Calculated properties

1. Sc3InN4 [Pmmm], +1.5% shear strain between [100] and [010]: DFT-PBE calculated band gap 0.7 eV
2. tungsten trisulfide [Pm-3m], biaxially strained by +4.5% in the (001) plane, cell otherwise fixed: GFN1-xTB (tight binding) calculated band gap 0.0 eV
3. rhombohedral germanium telluride: GW (G₀W₀@PBE) calculated band gap 0.4 eV; vs experimental value: band gap 0.6 eV (distorted rock salt)
4. OZr3 [P6322]: DFT-PBEsol calculated band gap 0.0 eV
5. KLiO6Ta2 [C2], biaxially strained by +2% in the (010) plane, cell otherwise fixed: DFT (r2SCAN) calculated band gap 4.7 eV
6. HfO8Si3 [P2/m], in the unit cell of GeSi3O8: DFT-PBE calculated band gap 1.7 eV
7. MgCd3S2Se2 [P3m1]: DFT-PBE calculated band gap 1.1 eV
8. AlFeO6Sb2 [C2/m]: hybrid DFT (HSE06) calculated band gap 0.0 eV
9. indium vanadate [I41/a]: hybrid DFT (HSE06) calculated band gap 3.1 eV
10. TaSbO5 [I4mm]: HSE06@PBE calculated band gap 3.7 eV
11. alpha-tantalum hemicarbide [P-3m1], biaxial ε_∥ = -1.5%, (0001) plane: DFT (r2SCAN) calculated band gap 0.0 eV; vs experimental value: unstrained Ta2C (P-3m1): band gap 0 eV (a metal, no gap)
12. CaO6SrZr2 [I-42m]: DFT-PBE calculated band gap 3.8 eV
13. AlGa3N4 [P-43m], biaxial ε_∥ = +2%, (001) plane: GW (G₀W₀@PBE) calculated band gap 3.4 eV; vs experimental value: Al0.25Ga0.75N (alloy, amorphous): optical gap 4.1 eV (film, from transmission cutoff near 300 nm, UV-visible transmission)
14. Al3GaN4 [Pm], biaxial ε_∥ = +0.75%, (001) plane: DFT (LDA) calculated band gap 3.5 eV; vs experimental value: Al3GaN4 (alloy, P63mc): band gap 5.2 eV (film, doped, 295 K, photoluminescence)
15. gallium phosphide: GW (G₀W₀@PBE) calculated band gap 2.2 eV; vs experimental value: band gap 2.26 eV (cubic, 300 K)
16. AlN [F-43m]: r2SCANh calculated band gap 4.6 eV; vs experimental value: band gap 5.34 eV (zincblende)
17. SiGeN2F2 [Cmmm], at 4.5 GPa: HSE06@PBE calculated band gap 2.8 eV
18. MoO9W2 [Cmmm], biaxially strained by +4.5% in the (001) plane, cell otherwise fixed: DFT-PBEsol calculated band gap 0.2 eV
19. Cd2Hg2SSeTe2 [Pmm2]: PBE+D4 calculated band gap 0.0 eV
20. O6PbRu2Sr [Imm2]: DFT-PBE calculated band gap 0.0 eV
21. tantalum pentoxide [Pmm2]: HSE06@PBE calculated band gap 3.8 eV; vs experimental value: Ta2O5 (phase not stated): band gap 4.0 eV (n-type)
22. CdS5SeZn5 [P3m1]: HSE06@PBE calculated band gap 2.2 eV
23. MgFBr [P63/mmc], -1.2% uniaxial strain along [1-100]: DFT (r2SCAN) calculated band gap 4.7 eV
24. GaN3Sc2 [Immm], +1.2% [100] uniaxial strain: DFT-PBEsol calculated band gap 0.8 eV